* H2TaNbO6 [R3]: SevenNet-0 (machine-learned potential) mean atomic volume 9.2 A^3/atom
* Sn3C2Si [Cm]: PET-OMat-S (machine-learned potential) mean atomic volume 20.1 A^3/atom
* MnCo2Ni [Pmma]: PET-OMat-S (machine-learned potential) mean atomic volume 11.0 A^3/atom
* MnCoPd3Pt3 [P-4m2]: SevenNet-l3i5 (machine-learned potential) mean atomic volume 15.0 A^3/atom
* TiSi2O6 [C2], +1.6% biaxial strain in the (001) plane: PET-MAD-S 1.6+D3(BJ) (machine-learned potential) mean atomic volume 14.3 A^3/atom
* GeSc2Se2Te2 [Pmm2], +0.75% biaxial strain in the (010) plane: SevenNet-0 (machine-learned potential) mean atomic volume 27.1 A^3/atom
* AlBNSb [P-6m2]: PET-MAD-S 1.6+D3(BJ) (machine-learned potential) mean atomic volume 20.1 A^3/atom
* Al3Sb2As [I-4m2]: DFT-LDA mean atomic volume 26.3 A^3/atom
* zinc-blende ZnS, -0.8% uniaxial strain along [001]: PET-OMAD-S (machine-learned potential) mean atomic volume 19.2 A^3/atom; vs expt.: unstrained ZnS (F-43m): volume 19.09 Å³/atom (diffraction)
* Ag5PS4Cl2 [Amm2]: r²SCAN mean atomic volume 21.5 A^3/atom; vs expt.: volume 21.53 Å³/atom (diffraction)
* ZnCdHg2S2Te2 [P3m1], -1% biaxial strain in the (0001) plane: PET-OMat-S (machine-learned potential) mean atomic volume 29.5 A^3/atom
* PtCu2Al3 [P4/mmm]: EAM (force field) mean atomic volume 14.8 A^3/atom
* Ge3N2O3 [Cmc21]: MACE-MPA-0 (machine-learned potential) mean atomic volume 11.3 A^3/atom
* GaSe [P63/mmc], +3% biaxial strain in the (11-20) plane: DFT-LDA mean atomic volume 20.5 A^3/atom; vs expt.: unstrained GaSe (P-6m2): volume 24.14 Å³/atom (diffraction)
* Zn2SiGeN4 [Pc]: MACE-MPA-0 (machine-learned potential) mean atomic volume 11.2 A^3/atom
* AlBNP [P-6m2]: DFT-LDA mean atomic volume 14.4 A^3/atom